* Nd10OSe14 (space group I41/acd): rVV10 lattice constant a 15.868 Å, lattice constant c 21.034 Å; vs measured: a = 15.598, c = 20.629 Å (293 K, diffraction)